DFT results

Formula	Symmetry	Case	experiment	Functional	Remark	Calculated energy band gap [eV]
tetragonal Fe<sub>2</sub>SSe	P4/nmm, tetragonal	(001)-plane biaxial strain: +1.5%	-	r2SCAN+rVV10	doubtful	0.00
hexagonal magnesium telluride	P6<sub>3</sub>/mmc, hexagonal	under 4 GPa pressure	MgTe (F-43m) at ambient pressure: band gap 3.6 eV	HSE06@PBE	-	1.35